{"formula": "Os1 Te2 Th3", "sg": "Pnma", "case": "(101) surface", "xc": "r²SCAN", "surface energy [J/m²]": 0.64}
{"formula": "Rh3 Se8", "sg": "R3̄", "xc": "r2SCAN, for the best-conducting or the mean polarisation", "remark": "above a zero of ε1 at 0.67 eV that is too damped to count", "energy of the lowest plasmon for the best-conducting or the mean polarisation [eV]": 21.64}
{"formula": "lithium strontium orthosilicate", "sg": "I4̄2m", "xc": "r²SCAN", "magnetic moment [μB per atom]": 0.00}
{"formula": "C2 Nb2 V1", "sg": "R3̄m", "xc": "r²SCAN", "volume [Å³ per atom]": 12.0}
{"formula": "Ga2 Ti1 Zn1", "sg": "P4/mmm", "xc": "r²SCAN", "bulk modulus [GPa]": 117}
{"formula": "Zr6Co2N", "sg": "P21/c", "xc": "r²SCAN", "bulk modulus [GPa]": 131}
{"formula": "Mg4 O5 V1", "sg": "C2/m", "xc": "HSE", "calculated band gap [eV]": 3.35}
{"formula": "Ho3 S6 Tm2", "sg": "C2/m", "xc": "r²SCAN", "bulk modulus [GPa]": 85}
{"formula": "yttrium dialuminide", "sg": "Fd3̄m", "xc": "GGA-PBEsol", "resistivity at 300 K of a square wire 8 nm wide [μΩ cm]": 57.8}
{"formula": "F3 Li1 Sn1", "sg": "P2₁/c", "xc": "r2SCAN+rVV10", "bulk modulus [GPa]": 26}
{"formula": "magnetoplumbite-type barium hexagallate", "case": "(0001) surface", "xc": "r2SCAN+rVV10", "remark": "may be polar", "surface energy [J/m²]": 1.51}
{"formula": "La5 Sb8 Th3", "sg": "R3̄m", "xc": "phonons alone in r2SCAN, at 300 K", "mean free path of electrons at 300 K in r2SCAN [nm]": 11.3}
{"formula": "Br8 K2 Mn3", "sg": "R3̄m", "xc": "r2SCAN+U+rVV10, quasi-harmonic to first order", "mean linear thermal expansion at 300 K by r2SCAN+U [10⁻⁶/K]": 22.1, "mean Grüneisen parameter at 300 K by r2SCAN+U": 1.06, "thermal pressure coefficient at 300 K by r2SCAN+U [MPa/K]": 1.37}
{"formula": "K2PdC2", "sg": "P-3m1", "xc": "HSE", "calculated band gap [eV]": 2.29, "lab value": "optical gap 2.55 eV (at the absorption edge's inflection point, at an unstated temperature, by diffuse reflectance, on a powder)"}
{"formula": "Ca1 Hg1 O2", "sg": "R3̄m", "xc": "r²SCAN", "formation energy [eV per atom]": -1.92}
{"formula": "lithium zinc thiophosphate", "sg": "I4̄", "xc": "r²SCAN", "calculated least direct gap [eV]": 3.50}
{"formula": "Cd3 Se1 Te2", "sg": "Cc", "case": "(010) surface", "xc": "r2SCAN+rVV10", "surface energy [J/m²]": 0.40}
{"formula": "N2 Sr1 Zn2", "sg": "P3̄m1", "xc": "r²SCAN", "volume [Å³ per atom]": 13.4}
{"formula": "Sr3GeO", "sg": "Pnma", "xc": "G0W0@r2SCAN", "electrons' onset of fast impact ionisation by G0W0 [eV]": 3.7, "calculated band gap by G0W0, as the ionisation rates use it [eV]": 1.01, "holes' onset of fast impact ionisation by G0W0 [eV]": 7.3, "lifetime of electrons 15 eV above the conduction bottom by G0W0 [fs]": 0.34}
{"formula": "potassium ozonide", "sg": "I4/mcm", "xc": "r²SCAN", "shear modulus [GPa]": 11, "Young's modulus [GPa]": 28}
{"formula": "Cd1 Cr2 Te4", "sg": "Fd3̄m", "xc": "r²SCAN", "volume [Å³ per atom]": 28.4}
{"formula": "Se5 Zr1", "sg": "Cmcm", "xc": "optB86b-vdW", "exfoliation energy [meV/Å²]": 20.1}
{"formula": "MgHgGe2P4", "sg": "I-4", "case": "(103) surface", "xc": "r2SCAN+rVV10", "remark": "may be polar", "surface energy [J/m²]": 0.92}
{"formula": "Ge5 Ir3", "sg": "P2₁/c", "xc": "r²SCAN", "density [g/cm³]": 11.84, "energy above competing phases [meV/atom]": 10, "cohesive energy [eV/atom]": 5.39}
{"formula": "rhombohedral antimony selenide", "sg": "R3̄m", "xc": "r2SCAN+D4", "volume [Å³ per atom]": 27.4, "lab value": "Sb2Se3 (Pnma): volume 26.92 Å³/atom (diffraction)"}
{"formula": "Cu3 Ge1 Li2", "sg": "R3̄m", "xc": "r2SCAN, for the best-conducting or the mean polarisation", "energy of the lowest plasmon for the best-conducting or the mean polarisation [eV]": 12.98}
{"formula": "Ge1 Hf1 S1", "sg": "P4/nmm", "xc": "r2SCAN+rVV10", "width of the hyperbolic range of photon energy [eV]": 0.55, "chroma C*": 1, "lightness L*": 72, "redness a*": 0.00, "yellowness b*": -1, "least plasma energy over polarisations [eV]": 1.12}
{"formula": "Ba1 Cu3 O12 Sn4", "sg": "Im3̄", "xc": "r2SCAN+U", "largest atomic moment [μB]": 0.71, "magnetisation [T]": 0.15, "lead of parallel spins over the best other order [meV per magnetic atom]": 1}
{"formula": "lithium niobite (LiNbO₂)", "case": "temperature: 300, mass of: Nb, mass: 7.0", "xc": "Boltzmann equation in r2SCAN, with Nb's mass set to 7", "share of the lattice thermal conductivity that is tunnelling between modes at 300 K by the Boltzmann equation in r2SCAN, with one element's mass changed [%]": 1.25, "share of the heat-carrying phonons' scattering that is by four-phonon collisions at 300 K by the Boltzmann equation in r2SCAN, with one element's mass changed [%]": 33.1, "free path beyond which half of the heat is carried at 300 K by the Boltzmann equation in r2SCAN, with one element's mass changed [nm]": 14.0, "lattice thermal conductivity along a at 300 K by the Boltzmann equation in r2SCAN, with one element's mass changed [W/(m K)]": 24.32, "lattice thermal conductivity along b at 300 K by the Boltzmann equation in r2SCAN, with one element's mass changed [W/(m K)]": 24.32, "lattice thermal conductivity along c at 300 K by the Boltzmann equation in r2SCAN, with one element's mass changed [W/(m K)]": 7.04}
{"formula": "S1 Se2 Zr2", "sg": "Fddd", "xc": "r2SCAN+rVV10", "volume [Å³ per atom]": 21.9}
{"formula": "Ca1 Na1 P1", "sg": "F4̄3m", "xc": "r2SCAN0", "remark": "without LO-TO splitting", "highest zone-center phonon [cm⁻¹]": 240}
{"formula": "B2 Fe1 Mn1", "sg": "Amm2", "xc": "r²SCAN", "bulk modulus [GPa]": 240}